Simulation summary

| Crystal | Space group | System | Method | Remark | Maximum local spin moment [μB] | experiment |
|---|---|---|---|---|---|---|
| tetragonal La2 Ni3 O10 Y2 | I4/mmm | - | PBE+U | - | 1.560 | - |
| hexagonal Ba3 Ir2 Mn1 O9 | P63/mmc | - | PBE+U | - | 4.520 | - |
| EuFe2Pt4Ga6 | Immm | - | PBE+U | - | 6.710 | - |
| rhombohedral O6 Sr1 V3 | R3m | - | DFT (r2SCAN) | - | 1.650 | - |
| hexagonal Mo1 Te4 V1 | P-6m2 | on the lattice of WMoTe4 | rev-vdW-DF2 | - | 0.867 | - |
| orthorhombic manganese telluride (MnTe) | Cmc21 | - | BLYP+U | - | 4.470 | MnTe (NiAs type, P63/mmc): ordered moment = 5 μB (for Mn) |
| orthorhombic F4 K1 Mn1 Na1 | Amm2 | - | PBEsol+U | - | 4.131 | - |
| LaGdCuO4 | I4mm | - | DFT (PBE) | - | 6.767 | - |
| Cs2FeF4 | I4/mmm | - | DFT (r2SCAN) | - | 3.680 | - |
| trigonal B4 Eu1 Pt6 | P-3m1 | - | PBE+U | - | 6.730 | - |
| trigonal Cr2 Ge2 O8 Sr1 | P-3 | - | PBE+U | - | 2.870 | - |
| tetragonal chromium(II) oxide (CrO) | P42/mmc | +1.6% biaxial strain in the (001) plane | PBEsol0 | - | 3.528 | - |
| tetragonal Co6 Mn1 Pt1 | P4/mmm | - | DFT (PBEsol) | not the ground state | 2.375 | - |
| tetragonal Ga1 In2 V1 | P42/mnm | - | DFT (PBE) | - | 0.800 | - |
| AgCrS2 | C2/m | - | DFT (PBEsol) | - | 2.588 | AgCrS2 (R3m): ordered moment = 2.66 μB (for Cr, 1.5 K, neutron powder diffraction) |
| monoclinic Co2 Li1 Mn3 O8 | Cm | - | PBE+U | - | 3.860 | - |